## tetragonal ZrHfN2 [P4/mmm]
PBE results
min. optical phonon freq. at Γ (imag. as negative): 175.2 cm^-1

## Cu2PbO2 [C2/c], +4.5% shear strain between [100] and [010]
PBE results
average nearest-neighbor distance: 1.954 angstrom
minimum distance from Pb to its nearest neighbors: 2.312 angstrom
largest Pb–ligand distance in the first coordination shell: 2.546 angstrom

## monoclinic AlB5P6 [Cm], -1.6% uniaxial strain along [100]
PBE results
electron effective mass m*: 0.31 mₑ

## Ge2SiN4 [Imma]
LDA results
remark: doubtful
harmonic mean of the directional hole effective masses: 0.912 mₑ

## orthorhombic Ge3HfO8 [Immm], -1.5% uniaxial strain along [010]
HSE06@PBE results
calculated E_g: 3.5 eV

## CsCl-type RhIn [Pm-3m]
PBEsol results
cell volume per atom: 16 Å³ per atom
observed: volume = 16.32 Å³/atom (diffraction)

## tetragonal Fe2LaGe2 [I4/mmm]
PET-MAD-S 1.6 (machine-learned potential) results
cell volume per atom: 17 Å³ per atom

## monoclinic SbNbTe5 [Pm]
PBE results
cell volume per atom: 53 Å³ per atom